Simulation summary

* V₂CdCs₂O₆Cl₂ (#8): r2SCAN electron effective mass m* 13.00 m_0
* CdPbCl₄ (#12): r2SCAN+rVV10 electron effective mass m* 0.70 m_0
* Li₃HF₂ (#156): r2SCAN electron effective mass m* 0.84 m_0
* TiSrO₃ (#167): r2SCAN electron effective mass m* 0.71 m_0; vs experiment: TiSrO3 (Pm-3m): electron mass 1.8 mₑ (roughly, a density-of-states mass, at light doping, below 9 K, from the electronic specific heat, on Nb-doped single crystals)
* In₃Tl₂Br₅ (#12): r2SCAN+rVV10 electron effective mass m* 0.30 m_0
* PtCs₂BrCl₅ (#107): r2SCAN+rVV10 electron effective mass m* 0.80 m_0
* TiNpFeO₆ (#102): r2SCAN+U electron effective mass m* 5.40 m_0
* TlHg2InF8 (P-1): r2SCAN electron effective mass m* 2.10 m_0
* EuSeO₃ (#62): r2SCAN electron effective mass m* 3.30 m_0
* TiNaO₂ (#12): r2SCAN+U electron effective mass m* 3.10 m_0
* C6H14N8O4 (P21/c): r2SCAN+rVV10 electron effective mass m* 3.80 m_0
* YLi₃Te₃ (#148): r2SCAN+rVV10 electron effective mass m* 1.10 m_0